First-principles data

* O6 Ti1 V1 Zr1 (P2/c): r²SCAN+U E_form -3.20 eV/atom
* PtSnO4(CO2) (Pmn21): r²SCAN+rVV10 E_form -1.29 eV/atom
* Bi2 Ni1 O5 (Pna2₁): r²SCAN+U+rVV10 E_form -1.15 eV/atom
* As3 Au5 Ge2 (P1̄), no spin: r²SCAN+rVV10 E_form -0.04 eV/atom
* boron bismuthide (Im3̄): r²SCAN+rVV10 E_form 0.30 eV/atom
* Ir1 Li1 S2 (P3̄m1): r²SCANh E_form -0.95 eV/atom
* SnSF2 (P21/m): r²SCAN+rVV10 E_form -1.79 eV/atom
* alpha-beryllia: r²SCAN+rVV10 E_form -3.02 eV/atom [measured: formation enthalpy = -599.13 kJ/mol (hexagonal, 298 K)]
* Cr1 O5 Ru1 (P1̄): r²SCAN+rVV10 E_form -1.45 eV/atom
* magnesia (Fm3̄m): r²SCAN+U E_form -3.05 eV/atom [measured: formation enthalpy = -601.7 kJ/mol (periclase, 298 K, coarse crystals)]
* silicon dioxide (I4̄2d): PBE0 E_form -2.91 eV/atom [measured: SiO2 (P3221): formation enthalpy = -910.6 kJ/mol (298.15 K, CODATA key value)]
* Ni2Pd3Cu3 (P4mm): r2SCAN meta-GGA E_form -0.04 eV/atom